DFT results

formula  space group  system  functional  remark  cell volume per atom [Å^3/atom]  measured
RhCu₂Sn  C2/m  -  r2SCAN  -  14.3  -
MgHfN₂  R3̄m  -  MACE-MPA-0 (machine-learned potential)  -  11.2  -
TiAlCu₂  P4/nmm  -  EAM (force field)  doubtful: it relaxed to a cell whose proportions differ from the given one's by over 8%  14.6  TiAlCu2 (Fm-3m): volume = 13.66 Å³/atom (diffraction)
stannite Cu₂HgSnSe₄  -  -  HSE06  -  24.9  volume = 24.25 Å³/atom (diffraction)
In₂Ga₂PSbAsN  Pm  -  r2SCAN  -  22.7  -
NaLiLaScTe₄  P2/m  -  r2SCAN  -  30.4  -
Sr₂TiNbO₆  I4/m  +2% axial strain in the [110] direction  MACE-MPA-0 (machine-learned potential)  -  13.0  -
BaSr4O5  C2/m  -  PET-OMAD-S (machine-learned potential)  -  17.6  -